First-principles data

We ran AM05 on Co3Mn5N2 (Pmm2) (remark: doubtful) and found that its electronic density of states near the Fermi level (within about 0.2 eV) is 0.768 states/eV per atom, its DOS spin polarization near E_F is 29.30 % and its highest spin magnetic moment among all atomic sites is 3.259 μB.

When titanium orthosilicate (F-43m) is calculated with B3LYP, the calculated energy band gap is 5.91 eV.

When NiCo2Ru2Si10 (Cm) ((001)-plane biaxial strain: +3%) is calculated with DFT-PBEsol, the V/N is 13.7 Å3/atom.

We ran PET-OMat-S (machine-learned potential) on Pt2NCl (P42) ((001)-plane biaxial strain: +1%) and found that its strain energy E_s is 1.552 meV per atom and its mean in-plane stress (negative in compression) is 1.137 GPa.

When a nanosheet of tungsten telluride is calculated with DFT (LDA), the calculated energy band gap is 1.24 eV.

We ran GW (G0W0@PBEsol) on 4H-SiC (P63mc) (at 2.5 GPa) and found that its calculated energy band gap is 3.14 eV. Experimentally, SiC (4-layer polytype, P63mc) at ambient pressure has a band gap of 3.27 eV (optical).

We ran DFT-r2SCAN on NiMn2Li3O6 (C2/m) and found that its highest spin magnetic moment among all atomic sites is 3.360 μB.

We ran HSE06@PBE on strontium hafnium oxide (R3m) and found that its calculated energy band gap is 5.61 eV. In experiments on SrHfO3 (cubic perovskite, Pm-3m), the band gap is 6.1 eV.